## CaAu2Ag2 [I4/mmm]
MS-B86bl results
cell volume per atom: 21 A^3/atom

## monoclinic LiMnO2 (lithium manganese oxide) [P2/c]
PBEsol results
cell volume per atom: 9 A^3/atom
measured: LiMnO2 (Pmmn): volume 9.24 Å³/atom (diffraction)

## hexagonal CsBC [P-6m2]
r2SCAN results
cell volume per atom: 15 A^3/atom

## orthorhombic CaCdCu4O6 (calcium cadmium copper oxide) [Pmm2]
r2SCAN+SOC results
cell volume per atom: 12 A^3/atom

## cubic Rh7Co intermetallic [Fm-3m]
optB86b-vdW results
remark: not the ground state
cell volume per atom: 13 A^3/atom

## monoclinic HPbSeBr [C2/m]
LDA results
cell volume per atom: 23 A^3/atom

## cubic Mn3Si (manganese silicide) [Pm-3m]
MS-PBEl results
cell volume per atom: 11 A^3/atom
measured: Mn3Si (Fm-3m): volume 11.71 Å³/atom (diffraction)

## TaP2 [C2/m]
HSE06 results
cell volume per atom: 16 A^3/atom

## TlPS3 [Immm]
r2SCAN+SOC results
cell volume per atom: 25 A^3/atom
measured: volume 24.65 Å³/atom (diffraction)

## rhombohedral Cd2SeTe [R3m], under uniaxial strain of -2% in the [0001] direction
PBEsol results
cell volume per atom: 31 A^3/atom

## trigonal K3Ta2BiO9 (potassium tantalum bismuth oxide) [P-3m1], (0001) in-plane biaxial strain of +0.75%
PBEsol results
cell volume per atom: 13 A^3/atom

## cubic In4Sb3Bi [P-43m], (001) in-plane biaxial strain of +3%
r2SCAN results
cell volume per atom: 37 A^3/atom

## orthorhombic SnSi5Ge4 [Imm2]
r2SCAN results
cell volume per atom: 22 A^3/atom

## SnGe4C [I-4m2]
SOGGA results
cell volume per atom: 20 A^3/atom

## monoclinic Ga3GeCN3 [Pm], at 3 gigapascals
r2SCAN+D3(BJ)-ATM results
cell volume per atom: 11 A^3/atom

## orthorhombic HfZr2Co3Zn3In3 [Imm2]
vdW-DF3-opt1 results
cell volume per atom: 16 A^3/atom